Computed values

With optB86b-vdW, we obtain for rutile hafnia a volume of 13 Å³/atom. When HfO2 (P21/c) is measured, the volume is 11.53 Å³/atom (diffraction).
With rev-vdW-DF2, we obtain for trigonal P4NI (P3m1, trigonal) a density of 3.659 g/cm³, a mean distance to the nearest neighbour of 2.304 Å, a lattice constant a of 3.193 Å, a lattice constant c of 27.21 Å and a mean distance from the P site to its 3 nearest neighbours of 2.166 Å.
With PBE+D3(BJ), we obtain for hexagonal SnC (tin carbide) (P63/mmc, hexagonal) a calculated band gap of 0.0 eV.
Calculations on orthorhombic HfZr2TiO8 (C222, orthorhombic) (under +1.5% shear between [010] and [100]) with PBEsol yield an energy relative to the unstrained cell of 0.229 meV/atom and a shear stress of 0.384 GPa.
Calculations on LaVZn2 (P4/mmm) with PET-OMat-S (machine-learned potential) (remark: not the ground state) yield a volume of 20 Å³/atom.
With PET-MAD-S 1.6+D3(BJ) (machine-learned potential), we obtain for a sheet of MoSe2 (on the lattice of MoS2) (remark: without LO-TO splitting) a top optical phonon of 367 cm-1.
Calculations on LiTaO3 (Pnma) with PBEsol (remark: doubtful) yield a hole mass (harmonic mean over directions) of 2.511 m_e.
Calculations on a sheet of VS2 (vanadium disulfide) with r2SCAN yield a lowest optical phonon at the zone centre (negative if imaginary) of 206.7 cm⁻¹.
Calculations on orthorhombic Si2GeSn (Pmm2, orthorhombic) ((001) plane strained biaxially by +3%) with PET-MAD-S 1.6 (machine-learned potential) yield an energy relative to the unstrained cell of 14.31 meV/atom and a mean in-plane stress, positive in tension of 3.091 GPa.
Calculations on tetragonal KNa3Ga6 (I4mm, tetragonal) with LDA yield a lattice constant a of 5.864 Å, a lattice constant c of 13.30 Å, a density of 3.821 g/cm³, a mean distance to the nearest neighbour of 2.723 Å, a shortest distance from Ga to its first shell of neighbours of 2.378 Å and a longest distance from Ga to its first shell of neighbours of 3.238 Å.
With PBE, we obtain for trigonal Co2Pd (P-3m1, trigonal) ((0001) plane strained biaxially by -3%) a density of states within about 0.2 eV of the Fermi level of 0.756 states/eV per atom, a mean Fermi velocity of 4.231 10⁵ m/s, a spin polarisation near the Fermi level of -53.54 % and a largest spin moment on one atom of 1.764 μB.
With CHGNet 0.3.0 (machine-learned potential), we obtain for monoclinic Fe3Ni2 (C2/m, monoclinic) a volume of 11 Å³/atom.
With MACE-MPA-0 (machine-learned potential), we obtain for tetragonal IrAgCuAl9 (P4mm, tetragonal) a volume of 15 Å³/atom.
Calculations on Ga5AlN5P (Cm) (+0.5% uniaxial strain along [010]) with PET-OMat-S (machine-learned potential) yield a volume of 13 Å³/atom.
With PBEsol, we obtain for trigonal AlSn (P3m1, trigonal) (remark: doubtful) a mean Fermi velocity of 10.09 10⁵ m/s.
Calculations on ferroelectric LN with PBEsol yield a lowest optical phonon at the zone centre (negative if imaginary) of 149.1 cm⁻¹.
Calculations on rhombohedral CdMnTi2O6 (R3, rhombohedral) (under +3.6% shear between [11-20] and [0001]) with PBE+U yield a largest spin moment on one atom of 4.617 μB.
With r2SCAN, we obtain for tetragonal ZrGeN2 (P4/mmm, tetragonal) a volume of 12 Å³/atom.
Calculations on tetragonal KScAg4O4 (I-4m2, tetragonal) with SevenNet-l3i5 (machine-learned potential) yield a lowest optical phonon at the zone centre (negative if imaginary) of -256.7 cm⁻¹.
Calculations on orthorhombic HfTiGe2 (Cmmm, orthorhombic) (lattice parameters set to HfTiSi2 values) with LDA yield a density of states within about 0.2 eV of the Fermi level of 0.401 states/eV per atom.
With MACE-MPA-0 (machine-learned potential), we obtain for K2CaC2O6 (R-3m) (-3% biaxial strain in the (10-10) plane) an energy relative to the unstrained cell of 7.283 meV/atom and a mean in-plane stress, positive in tension of -2.803 GPa.
With PBE+D4, we obtain for trigonal Li4CS6O (P31m, trigonal) a volume of 15 Å³/atom.
Calculations on a sheet of SnGeSe2 (uniaxial strain of +0.8% in the sheet plane, transverse to the shortest primitive vector) with PBEsol (remark: doubtful: the k-points may have missed a band edge, or a crossing of bands) yield a calculated band gap of 0.8 eV.
Calculations on MgTe (F-43m) with PBE yield a volume of 34 Å³/atom. Experimentally, MgTe (P63mc) has a volume of 33.00 Å³/atom (diffraction).
With HSE06, we obtain for hexagonal InGa2As3 (P63mc, hexagonal) a calculated smallest direct gap of 0.397 eV.
Calculations on a sheet of WMoS4 (ε_biax = -1.5% in plane) with PBE yield an ionization energy of 5.7 eV.
Calculations on rhombohedral TaNbC2 (R-3m, rhombohedral) ((0001) plane strained biaxially by +3%) with PW91 yield a calculated band gap of 0.0 eV.
Calculations on Sc2InGaSe6 (R3) (+1% biaxial strain in the (0001) plane) with SevenNet-0 (machine-learned potential) yield an energy relative to the unstrained cell of 1.387 meV/atom and a mean in-plane stress, positive in tension of 0.890 GPa.
With LAK, we obtain for MnCoNi4Al4 (P4mm) (+3% biaxial strain in the (001) plane) a density of states within about 0.2 eV of the Fermi level of 0.390 states/eV per atom, a spin polarisation near the Fermi level of -11.98 % and a largest spin moment on one atom of 3.621 μB.
With LDA, we obtain for trigonal TiTeSe (P3m1, trigonal) (remark: doubtful: it includes the strain energy of another functional's geometry) an energy of formation of -0.9 eV/atom.
Calculations on monoclinic HfZrO4 (HZO) (Pc, monoclinic) ((001) plane strained biaxially by -1.5%) with GW (G₀W₀@PBEsol) yield a calculated smallest direct gap of 5.858 eV.
Calculations on tetragonal Mn3Sn (I4/mmm, tetragonal) with PBEsol yield a volume of 14 Å³/atom. As measured, Mn3Sn (P63/mmc) has a volume of 15.77 Å³/atom (diffraction).